Cu2Sc in I4/mmm | anisotropic Eliashberg theory in r²SCAN | Tc within anisotropic Migdal-Eliashberg theory at the r2SCAN level 0.0 K
BaAg4Te3 in Cmcm | r²SCAN+rVV10 | E_form -0.57 eV/atom
AlKSb4 in Pnma | phonons at Γ and the response to a field (r²SCAN) | static permittivity entered in the AMSET transport calculation 12.8 | effective polar phonon energy 15 meV
orthorhombic perovskite O3ScSm | DFT (r2SCAN) (remark: without LO-TO splitting) | highest optical phonon frequency at Γ 668 cm⁻¹ [experiment: highest zone-centre phonon = 665 cm⁻¹ (295 K, polarized Raman)]
ordered Mg0.5Zn0.5Se in P-4m2 | G0W0 from r²SCAN | calculated direct–fundamental quasiparticle gap difference (G₀W₀, electron–hole interaction neglected) 0.00 eV
CaGaGe in P63/mmc | DFT (r2SCAN) | r2SCAN electron-phonon resistivity at 300 K in the lowest-resistivity direction 72.95 μΩ cm
Gd2HfO5 in Cmcm | DFT (r2SCAN) | volume 16.0 Å³ per atom
ZnBeSe2 in I-42d | Boltzmann equation in the hybrid HSE06 | wave-like tunneling fraction of κ_L at 300 K from the Boltzmann transport equation with HSE06 0.94 % | HSE06 Boltzmann-transport lattice thermal conductivity anisotropy (highest/lowest direction) at 300 K 1.02 | smallest eigenvalue of κ_lat (HSE06, phonon BTE, T = 300 K) 17.83 W/mK | average phonon linewidth as a percentage of frequency at 300 K from a BTE calculation at the HSE06 level 0.53 % | HSE06 lattice thermal conductivity κ_lat at 300 K, averaged over x, y and z 17.94 W/mK
Pt8Zr in I4/mmm | the bands' velocities (r²SCAN, with PBEsol's spin-orbit correction) | r2SCAN plasma energy including any spin-orbit correction 4.65 eV
8H-CSi | DFT (r2SCAN) | theoretical density 3.22 g cm⁻³ | energy above the convex hull of competing phases -300 meV atom⁻¹ | atomisation energy per atom 6.44 eV/atom [experiment: CSi (2H wurtzite, P63mc): density = 3.2 g/cm³ (single crystal, X-ray density, X-ray diffraction); CSi (phase not stated): cohesive energy = 1230 kJ/mol]
NbO4Zr in C2/m | r²SCANh | net magnetization 0.00 Bohr magnetons per atom
LiSb2Sr in P4/nmm | r²SCAN+rVV10 | theoretical density 4.92 g cm⁻³ | energy above the convex hull of competing phases 98 meV atom⁻¹ | atomisation energy per atom 3.06 eV/atom | electronic density of states at the Fermi level N(E_F) 0.50 per eV per atom